Compound; Symmetry; Case; Method; Remark; Result; experiment
PbSeTeZn; Cc; -; r2SCAN meta-GGA; doubtful: this method may have relaxed the cell to another structure than the given one; mean atomic volume 30.2 Å³ per atom; -
AlCaPt2Si; P4/nmm; -; DFT (PBEsol); -; mean atomic volume 17.7 Å³ per atom; -
MoNbTa2W6; Amm2; -; r2SCAN+rVV10; -; DOS near EF (about ±0.2 eV) 0.415 states/eV per atom; -
gallium monosulfide (GaS); R-3m; pressurized to 1 GPa; HSE06+D3; -; "lattice parameter along the a axis 3.569 Å; c-axis length 23.02 Å; mass per unit volume 3.992 g/cm3; average distance from each atom to its closest neighbor 2.320 Å; shortest Ga nearest-neighbour distance 2.320 Å; maximum distance from Ga to its first-shell neighbors 2.438 Å"; "GaS (3-layer polytype, R-3m) at ambient pressure: a = 3.605, c = 23.45 Å (powder X-ray diffraction); GaS (P63/mmc) at ambient pressure: density = 3.86 g/cm³ (298 K)"
AlGa4Ir; I4/mcm; -3.6% (001) biaxial strain, out-of-plane dimension fixed; PET-MAD-S 1.6 (machine-learned potential); -; "strain energy per atom 32.93 meV per atom; average of the two in-plane principal stresses (tension taken as positive) -9.708 GPa"; -
Sc2FeZn4Ge2; I4/mmm; spins ferromagnetic; DFT-LDA; -; magnetization M 0.21 Bohr magnetons per atom; -
Rh8Au; I4/mmm; -2% biaxial strain in the (001) plane; r2SCAN meta-GGA; -; "lattice parameter along the a axis 7.996 Å; c-axis length 3.910 Å; mass per unit volume 13.55 g/cm3; average distance from each atom to its closest neighbor 2.620 Å; shortest Au nearest-neighbour distance 2.702 Å; maximum distance from Au to its first-shell neighbors 2.755 Å"; -
C3H6N8; P-1; -; r2SCAN+D3(BJ); without LO-TO splitting; top zone-centre optical mode 3526 cm⁻¹; -
In2Ti2O7; C2/m; -; HLE17; -; hole effective mass (harmonic mean over directions) 1.676 m0; -
GaHg2NaS4; I-42m; -; r2SCAN meta-GGA; -; mean atomic volume 24.5 Å³ per atom; -
Fe5Co; P2/m; -; rMS-RPBEl; -; "DOS near EF (about ±0.2 eV) 0.655 states/eV per atom; electron spin polarization in an energy window around EF 25.84 %; largest on-site spin moment 2.476 Bohr magnetons"; -
C6H4ClN3; P-1; pressurized to 1 GPa; rVV10; -; mean atomic volume 9.9 Å³ per atom; C6H4ClN3 (P-1) at ambient pressure: volume = 10.63 Å³/atom (100 K, diffraction)